crystal & space group & system & method & remark & result & measured \\
\hline
Li5NCl2 & R-3m & - & LC-ωPBE & - & computed minimum direct band gap 8.684 eV & - \\
Rb2ZnO2 & I4/mmm & - & DD-r2SCANH & - & computed minimum direct band gap 5.013 eV & - \\
rhombohedral Zn$_5$SSe$_4$ & R3m, rhombohedral & - & DFT (LDA) & - & computed minimum direct band gap 1.242 eV & ZnS0.2Se0.8 (P63mc): band gap = 2.84 eV (nanostructure, UV-vis absorption edge) \\
monoclinic As$_2$Se$_3$ & C2/m, monoclinic & -1% uniaxial strain along [010] & TASK & - & computed minimum direct band gap 1.161 eV & unstrained As2Se3 (phase not stated): smallest direct gap = 2.0 eV (single crystal, 300 K, optical absorption) \\
cubic TiAuGa & F$\bar{4}$3m, cubic & -1.2% biaxial strain in the (001) plane & hybrid DFT (HSE06) & - & computed minimum direct band gap 1.278 eV & - \\
trigonal TiSn$_2$O$_6$ & P$\bar{3}$1m, trigonal & - & r2SCANh & - & computed minimum direct band gap 3.874 eV & - \\
tetragonal ZnIn$_2$SiN$_4$ & I$\bar{4}$2m, tetragonal & on the lattice of ZnIn2GeN4 & hybrid DFT (HSE06) & - & computed minimum direct band gap 2.064 eV & - \\
beta-MoSi$_2$ & P6$_2$22, hexagonal & +1.8% shear strain between [1-100] and [0001] & PBEsol0 & - & computed minimum direct band gap 1.796 eV & - \\
monoclinic Ag$_2$PbO$_2$ & C2/c, monoclinic & -2.4% biaxial strain in the (010) plane & DD-PBE0 & - & computed minimum direct band gap 2.563 eV & - \\
trigonal CsCdTlCl$_6$ & P312, trigonal & - & HLE17 & - & computed minimum direct band gap 2.864 eV & - \\
monoclinic AgHg$_2$ScSe$_3$S & Cm, monoclinic & on the lattice of AgHg2GaSe3S & hybrid DFT (HSE06) & - & computed minimum direct band gap 1.708 eV & - \\
trigonal ScAgS$_2$ & P$\bar{3}$m1, trigonal & - & hybrid DFT (HSE06) & - & computed minimum direct band gap 2.349 eV; orientationally averaged effective hole mass (harmonic average) 0.364 mₑ & - \\
rhombohedral ZnAl$_4$Sb$_4$S & R3m, rhombohedral & +3.38% shear strain between [0001] and [1-100] & hybrid DFT (HSE06) & - & computed minimum direct band gap 1.079 eV; strain energy E$_s$ 2.666 meV per atom; shear stress τ 0.900 GPa & - \\
tetragonal Cs$_2$SeCl$_4$Br$_2$ & I4/mmm, tetragonal & +3% biaxial strain in the (001) plane, other dimensions held & hybrid DFT (HSE06) & - & computed minimum direct band gap 3.261 eV & - \\
rhombohedral Na$_2$LiAg$_3$C$_6$ & R32, rhombohedral & +2.25% uniaxial strain along [11-20] & DD-RSH-CAM & - & computed minimum direct band gap 4.740 eV & - \\
ZrS3 & P21/m & -1.5% uniaxial strain along [010] & HISS+SOC & - & computed minimum direct band gap 2.336 eV & unstrained ZrS3 (ZrSe3 type, P21/m): smallest direct gap = 2.57 eV (single crystal, E perpendicular to b, optical absorption) \\
trigonal Hg$_3$Zn$_3$S$_5$Se & P3m1, trigonal & on the lattice of Cd3Zn3S5Se & DFT (r2SCAN) & - & computed minimum direct band gap 0.756 eV & - \\
tetragonal Al$_4$NP$_3$ & P$\bar{4}$m2, tetragonal & on the lattice of Ga4NP3 & hybrid DFT (HSE06) & - & computed minimum direct band gap 1.785 eV & - \\
Sr2ZnPbTe4 & P2/m & - & GW (G₀W₀@PBEsol) & - & computed minimum direct band gap 1.297 eV & - \\
orthorhombic Mg$_3$ZnSe$_4$ & Amm2, orthorhombic & +2% biaxial strain in the (010) plane & optPBE-vdW & - & computed minimum direct band gap 1.807 eV & - \\
tetragonal CdGa$_2$S$_4$ & I$\bar{4}$, tetragonal & on the lattice of ZnGa2S4 & B1WC & - & computed minimum direct band gap 3.349 eV & unstrained CdGa2S4 (thiogallate, I-4): smallest direct gap = 3.25 eV (300 K, forbidden transition, optical) \\
monoclinic ZnN$_6$ & C2, monoclinic & - & DD-RSH-CAM & - & computed minimum direct band gap 7.048 eV & - \\
monoclinic Cu$_2$SiS$_3$ & - & +1.8% shear strain between [010] and [100] & DFT (r2SCAN) & - & computed minimum direct band gap 1.611 eV & unstrained Cu2SiS3 (Cc): band gap = 2.56 eV (powder) \\
rhombohedral GaAlAsSb & R3m, rhombohedral & -3% biaxial strain in the (0001) plane & hybrid DFT (HSE06) & - & computed minimum direct band gap 0.342 eV & - \\
monoclinic Ca$_5$MgSSe$_5$ & Cm, monoclinic & - & r2SCANh & - & computed minimum direct band gap 3.862 eV & - \\
tetragonal Ba$_4$SbBiO & I4mm, tetragonal & - & hybrid DFT (HSE06) & - & computed minimum direct band gap 1.173 eV; orientationally averaged effective hole mass (harmonic average) 0.274 mₑ & - \\
orthorhombic Y$_2$ScInN$_4$ & Cmmm, orthorhombic & -1% uniaxial strain along [010] & hybrid DFT (HSE06) & - & computed minimum direct band gap 1.889 eV; strain energy E$_s$ 1.118 meV per atom; uniaxial stress σ (positive in tension) -2.577 GPa & - \\
orthorhombic Au$_2$SiTe$_3$ & Cmc2$_1$, orthorhombic & - & HSE06+D3 & - & computed minimum direct band gap 2.020 eV & - \\
Mg2AgAlSe4 & I-42m & +1.6% biaxial strain in the (001) plane & HISS & - & computed minimum direct band gap 3.355 eV; strain energy E$_s$ 1.995 meV per atom; mean in-plane normal stress in the tension-positive convention 0.777 GPa & - \\
rhombohedral CO$_2$ & R$\bar{3}$c, rhombohedral & - & DFT (LDA) & doubtful: the pseudopotential, basis or grid may have caused an error & computed minimum direct band gap 7.276 eV & - \\
Rb2Te5 & C2/m & - & HSEsol & - & computed minimum direct band gap 1.161 eV & - \\
monoclinic Cs$_2$KCo$_3$Se$_6$ & C2/m, monoclinic & -2.4% biaxial strain in the (100) plane & DFT (r2SCAN) & - & computed minimum direct band gap 0.993 eV & - \\